DFT results

Ni2In-type MnFeGe [No. 194] by DFT-PBE → largest site-resolved magnetic moment 2.72 μ_B, volume magnetization μ0M 0.00 T, magnitude of the spin polarization at the Fermi level 0.0 %, energy advantage of parallel spin alignment over the best alternative arrangement -6 meV per magnetic atom
SrCu2O3 [Cmmm] by DFT-r2SCAN → calculated minimum direct energy gap 1.35 eV
zirconium tantalum silicide (Zr7Ta5Si6) [No. 115] by DFT-PBE → heat of formation -0.70 eV per atom
palladium silver zinc telluride (Pd3AgZn2Te2) [No. 51] by r²SCAN+rVV10 → net spin moment 0.00 Bohr magnetons per atom
rubidium hexafluoroantimonate (RbSbF6) [No. 186] by DFT-PBE → calculated VBM–CBM gap 5.37 eV
silver barium tin sulfide (Ag2BaSnS4) [No. 23] by DFT-HSE06 → volume per atom 25.7 A^3/atom [expt.: volume = 24.78 Å³/atom (diffraction)]
Rb2ZrSe3 [Cmc21] by DFT-PBE → volume per atom 36.0 A^3/atom
Ti-Mn-Co-Sn compound TiMnCoSn [No. 166] by DFT-PBEsol → volume per atom 13.4 A^3/atom